NaBaGaS3 (Pnma): theory against experiment

### Volume
| source | value | notes |
|---|---|---|
| measured | 24.86 Å³/atom | 296 K, diffraction |
| r2SCAN meta-GGA | 25.21 Å³/atom | calculated |
| HSE06 hybrid DFT | 25.39 Å³/atom | calculated |